First-principles data

At the LAK level, Cs₃FeO₄ (space group No. 139) shows a largest local magnetic moment (spin contribution) of 3.108 Bohr magnetons.

At the SevenNet-0 (machine-learned potential) level, Mg2ZnSe2Te (space group I-4m2) shows a compression modulus of 45 GPa.

At the LDA level, CaYSe₂ (space group No. 166) ((0001) in-plane biaxial strain of +4.5%, no out-of-plane cell relaxation) shows a theoretical energy gap of 0.00 eV.

According to r²SCAN, CaLa2SnO6 (space group R-3) has a direction-averaged hole mass m_h (harmonic mean) of 1.325 m_e.

According to LDA, alpha-nitrogen (N) (pressure: 2 GPa) has an electron band mass of 1.15 m_e.

At the HSE06@PBE level, Cs₃AuGe₄ (space group No. 59) (under uniaxial strain of -1% in the [010] direction) shows a theoretical energy gap of 1.31 eV.

According to PBEsol, CaReSb₂ (space group No. 129) has a formation energy from the elements of -0.19 eV per atom.

According to PBEsol, LaYRe₂CSi₂ (space group No. 8) has a theoretical energy gap of 0.00 eV.

According to LDA, Pt₄NiCu₅ (space group No. 123) (biaxially strained by +2% in the (001) plane) (remark: doubtful) has a DOS within ~0.2 eV of E_F of 1.132 states/eV per atom, a degree of spin polarisation around E_F of -15.01 % and a largest local magnetic moment (spin contribution) of 0.209 Bohr magnetons.

At the HSE06+D3(BJ) level, C₈H₁₆N₂O₈S₂ (space group No. 2) (pressure: 4 GPa) shows a theoretical minimum vertical band gap of 4.452 eV.

According to MACE-MPA-0 (machine-learned potential), distrontium iridium tetroxide (space group No. 123) (biaxially strained by -3% in the (100) plane) has a ΔE vs. the undeformed cell of 16.99 meV/atom and an average in-plane stress (tensile positive) of -5.567 GPa.

According to r²SCAN, manganese aluminum (space group No. 221) (biaxially strained by +0.5% in the (110) plane) has a magnetization M of 1.60 μ_B/atom.

At the r²SCAN level, HfZr2N3 (space group P21/m) shows an atomic volume of 11.9 Å³ per atom.

According to rev-vdW-DF2, PdCrSe₄ (space group No. 10) (ferromagnetic (100) planes stacked antiferromagnetically) has an atomic volume of 20.1 Å³ per atom.

At the sX-LDA level, face-centered cubic argon (remark: doubtful) shows a direction-averaged hole mass m_h (harmonic mean) of 3.750 m_e.

At the PET-OMat-S (machine-learned potential) level, InNi3Sn3 (space group Cm) (remark: without LO-TO splitting) shows an ω_max(Γ) of 233 1/cm.

At the PBEsol level, SrGe₅Te₆ (space group No. 12) shows a formation energy from the elements of -0.31 eV per atom.

According to vdW-DF-cx, wurtzite mercury(II) sulfide has an atomic volume of 26.1 Å³ per atom. In the lab, HgS (F-43m) shows a volume of 25.05 Å³/atom (diffraction).

At the BEEF-vdW level, Ni₃CuO (space group No. 221) shows a VRH Poisson's ratio of 0.378, a v_L (polycrystal) of 5.236 km/s, an isotropic aggregate V_S of 2.321 km/s and a Debye temperature derived from elastic moduli of 349.4 K.

At the r²SCAN level, Fe₄CoPt₃ (space group No. 123) (same cell size and shape as Fe₄CoNi₃) shows a magnetization M of 1.72 μ_B/atom.

At the SevenNet-l3i5+D3(BJ) (machine-learned potential) level, KBe₂BO₃F₂ (space group No. 155) (C2 starting geometry) shows an energy relative to the R-3c phase of -0.35 meV/atom.

At the r²SCAN level, Hf₂Sn (space group No. 140) shows a density ρ of 11.98 g/cc, an average nearest-neighbour interatomic distance of 2.866 Å, a lattice parameter along the a axis of 6.872 Å, a unit cell dimension c of 5.585 Å and an average Sn-site bond length (10 nearest neighbors) of 2.933 Å.

According to r²SCAN, BeZn₃Se₄ (space group No. 215) (under uniaxial strain of -1.5% in the [001] direction) has a direction-averaged hole mass m_h (harmonic mean) of 0.409 m_e, a ΔE vs. the undeformed cell of 0.903 meV/atom and a uniaxial stress (+ tensile, − compressive) of -0.892 GPa.

According to HSE06, Mg₂GdAg (space group No. 139) (pressure: 3 GPa) has an atomic volume of 21.2 Å³ per atom.